DFT results

[GGA-PBEsol] Mg2AuCd in Fm-3m, no. 225, (110) facet, 7.1 Å film: work function = 4.09 eV
[GGA-PBEsol] TiTaC2 in R-3m, no. 166: density of states within about 0.2 eV of the Fermi level = 0.290 states/eV per atom
[HSE06@PBE] quartz-type GeO2, (0001) facet, 5.7 Å film: electron affinity = 5.65 eV
[GGA-PBE] ZrNbN2 in P-6m2, no. 187, (11-20) facet, 9.2 Å film: density of states within about 0.2 eV of the Fermi level = 0.564 states/eV per atom
[GGA-PBEsol] ordered Ge0.75Si0.25 in Cm, no. 8, neutral V_Si defect (site 3 of 3), 36-atom cell, Si-rich (remark: doubtful: it includes the strain energy of another functional's geometry): formation energy = 2.80 eV
[GGA-PBE] MnCu2 in P-3m1, no. 164, (0001) facet, 18.7 Å film (remark: doubtful): surface energy = 1.55 J/m2
[r²SCAN] Ba2CaWO6 in I4/m, no. 87: lattice constant a = 5.937 Å, lattice constant c = 8.464 Å [expt.: a = 5.93, c = 8.397 Å (diffraction)]
[GGA-PBE] Ag2In in R3m, no. 160, (11-20) facet, 6.1 Å film: work function = 4.07 eV
[GGA-PBEsol] rocksalt ZnO in Fm-3m, no. 225, (110) facet, 6.0 Å film: mean distance to the nearest neighbour = 2.003 Å, distance between the film's outermost nuclei = 4.433 Å, shortest distance between two atoms = 2.000 Å
[rev-vdW-DF2] ScGe2SbTe5 in P3m1, Bi substituting for Ge (site 2 of 2), 1 in 8: substitution energy = 0.51 eV
[r²SCAN] Mg2Sn2As3 in R3m, no. 160, (11-20) facet, 4.0 Å film: work function = 4.81 eV
[GGA-PBEsol] 2H-GaSb, (11-20) facet, 8.6 Å film: ionization potential = 4.80 eV [expt.: GaSb (F-43m): ionisation energy = 4.71 eV (photothreshold)]
[PET-OMAD-S (machine-learned potential)] ordered Na0.25Li0.75H2N in C2, no. 5: formation energy = -0.52 eV/atom
[PET-OMat-S (machine-learned potential)] ordered Hf0.875Zr0.125C in P4/mmm, no. 123: shear modulus (Hill average) = 165.8 GPa, Young's modulus (Hill average) = 401.7 GPa, elastic constant C11 = 485.3 GPa, elastic constant C12 = 103.8 GPa, elastic constant C13 = 105.9 GPa, elastic constant C33 = 484.3 GPa
[LDA] Ge, (111) facet, 13.1 Å film, hydrogen-capped: calculated smallest direct gap = 0.542 eV
[HSE06] 6R-PbI2, 2D form, 1 layer: electron affinity = 3.57 eV